First-principles data

CaHf2Pb2 (space group P4/nmm) was studied in MACE-MPA-0 (machine-learned potential), where its bulk modulus equals 60 GPa.

Within PW91, rock-salt ScN is found to have a bulk modulus of 202 GPa. Experiment gives it a bulk modulus of 221 GPa (powder, synchrotron XRD in a diamond anvil cell to 53.9 GPa).

Within SevenNet-l3i5 (machine-learned potential), MgCuO2 (space group Cm) is found to have a bulk modulus of 103 GPa.

Within MACE-MPA-0 (machine-learned potential), Pt2CuAl2 (space group P3m1) is found to have a bulk modulus of 146 GPa.

Within PET-OMat-S (machine-learned potential), BaLu2Zr (space group P-6m2) is found to have a bulk modulus of 34 GPa.

Within DFT-PBE, Ge3C (space group P-4m2) is found to have a bulk modulus of 90 GPa.

Within PET-OMat-S (machine-learned potential), wurtzite CdS (space group P63mc) is found to have a bulk modulus of 53 GPa. As measured, it has a bulk modulus of 59 GPa.

Within MACE-MPA-0+D3(BJ) (machine-learned potential), YLuO3 (space group R32) is found to have a bulk modulus of 149 GPa.

Within DFT-PBEsol, Al3As2P (space group Cmc2_1) is found to have a bulk modulus of 77 GPa.

Within PET-OMat-S (machine-learned potential), SbAsNb2O8 (space group P1) is found to have a bulk modulus of 61 GPa.

MnFe2 (space group C2/m) was studied in MEAM (force field), where its bulk modulus equals 147 GPa.

LiNiGaCl6 (space group P-31c) was studied in MACE-MPA-0 (machine-learned potential) (remark: not the ground state), where its bulk modulus equals 43 GPa.